First-principles data

formula  symmetry  case  method  remark  result  experiment
C5Si4V  R3m  -  DFT-PBEsol  -  net magnetic moment μ 0.04 Bohr magnetons per atom  -
CaGa4O7  C2/c  +1.5% strain applied along the [010] axis  GFN1-xTB (tight binding)  -  volume 13.4 Å³ per atom  unstrained CaGa4O7 (C2/c): volume 13.36 Å³/atom (diffraction)
BiCu6Pd2Sb  P-6m2  -  DFT (r2SCAN)  -  volume 16.3 Å³ per atom  -
Cd6S2Se3Te  Cm  -  hybrid DFT (HSE06)  -  shortest Se nearest-neighbour distance 2.626 Å; first-shell Se bond distance (max.) 2.691 Å  -
NaLi2AcBi2  P-3m1  -  HSE12s  -  calculated direct band gap 1.331 eV  -
Mo2Ru3Ti  P-6m2  -  RPA@r2SCAN  -  ΔEf 0.02 eV per atom  -
C16H6F4N2O2  P21/c  at 2 GPa  r2SCAN+D3(BJ)  without LO-TO splitting  highest phonon wavenumber at q = 0 (without LO–TO splitting) 3432 1/cm  -
Hf2NbO8V  Cmm2  -  SCAN  -  net magnetic moment μ 0.17 Bohr magnetons per atom  -
Ag6NbS8Ta  P-4m2  -  DD-RSH-CAM  -  calculated direct band gap 3.560 eV  -
cubic Laves phase Co2Nb  -  -  DFT (r2SCAN)  -  average DOS within approximately ±0.2 eV of the Fermi level 1.470 states/eV per atom  -
Na2TeF6  P-31m  P-31m order with 67% unlike pairs  DFT-PBEsol  -  lowest photon energy hν with α ≥ 10 μm⁻¹ 4.365 eV; R at 589 nm 6.962 %; real part of the complex refractive index at 589 nm 1.717; optical constant k at λ = 589 nm 0.000; real part of the complex refractive index at 193 nm 1.638; optical constant k at λ = 193 nm 0.015  -
Cu2In3Sb2  C2/m  -  DFT-PBEsol  -  average DOS within approximately ±0.2 eV of the Fermi level 0.375 states/eV per atom  -
Ru6TaTi5  Cmmm  -  PET-OMat-S (machine-learned potential)  -  ΔEf -0.69 eV per atom  -
Cd8Ge  I4/mmm  -  DFT (r2SCAN)  -  average DOS within approximately ±0.2 eV of the Fermi level 0.273 states/eV per atom  -
Bi4Se7S  Cm  -2.4% uniaxial strain along [010]  optB88-vdW  doubtful: the differences between the cells may be largely numerical noise or rounding  hole eff. mass (directional harmonic avg.) 0.243 m_e  -
Bi4Mg2Sr3  C2/m  -  MACE-MPA-0 (machine-learned potential)  -  bulk modulus K 29 GPa  -
Cs2CdSnTeSe3  Cmc21  -  DFT-PBEsol  -  calculated band gap 1.50 eV  -
Ta4Nb4Mo  I4/mmm  -  DFT-PBEsol  -  ΔEf -0.05 eV per atom  -
Mg5Se6Sr  C2/m  -  hybrid DFT (HSE06)  -  calculated direct band gap 3.200 eV  -
powellite (CaMoO4)  -  biaxial ε∥ = -1%, (001) plane  DFT-PBEsol  without LO-TO splitting  highest phonon wavenumber at q = 0 (without LO–TO splitting) 878 1/cm  unstrained CaMoO4 (I41/a): highest zone-centre phonon 877 cm⁻¹ (Raman spectroscopy)
AuGeInS2Se2  C2  -  mTASK  doubtful  hole eff. mass (directional harmonic avg.) 1.504 m_e  -
Ar  Fm-3m  at 4.5 GPa  HSE06+D3  -  lattice parameter a 4.750 Å; mass density 2.475 g cm⁻³; average nearest-neighbor distance 3.359 Å  Ar (solid, Fm-3m) at ambient pressure: density 1636 kg/m³ (solid)
CuMo2Ti  P4mm  -  EAM (force field)  doubtful: it relaxed to a cell whose proportions differ from the given one's by over 8%  volume 15.3 Å³ per atom  -
CoCu2Sc  P4/mmm  -  DFT-PBEsol  -  ΔEf -0.15 eV per atom  -
Bi2CsMg2Rb  P4mm  -  PET-MAD-S 1.6 (machine-learned potential)  -  bulk modulus K 19 GPa  -
MoN2Nb  Pmma  -  DFT (r2SCAN)  -  mass density 8.652 g cm⁻³; average nearest-neighbor distance 2.200 Å; lattice parameter a 5.751 Å; lattice parameter b 2.908 Å; c-axis length 4.977 Å; average Nb-site bond length (6 nearest neighbors) 2.207 Å  -
La2Ni4P3  I-4m2  -  MACE-MPA-0 (machine-learned potential)  -  ΔEf -0.95 eV per atom  -
Se  R-3m  under an applied pressure of 4 GPa  r2SCAN+D3(BJ)  -  volume 23.3 Å³ per atom  Se (P21/c) at ambient pressure: volume 28.47 Å³/atom (173 K, diffraction)
CoMg2Sc2  I4/mmm  -  DFT-PBEsol  doubtful: the k-mesh, or the interpolation on it, may be too coarse  net magnetic moment μ 0.11 Bohr magnetons per atom  -
CaGe2S3  I4/mmm  -  hybrid DFT (HSE06)  -  ΔEf -0.82 eV per atom  -
CoIrZr  Imma  biaxial ε∥ = -1%, (010) plane  PET-OMat-S (machine-learned potential)  -  volume 15.2 Å³ per atom  -
BiO2  C2/c  biaxial ε∥ = -3%, (100) plane  DFT (r2SCAN)  -  average electron effective mass 0.71 m_e  -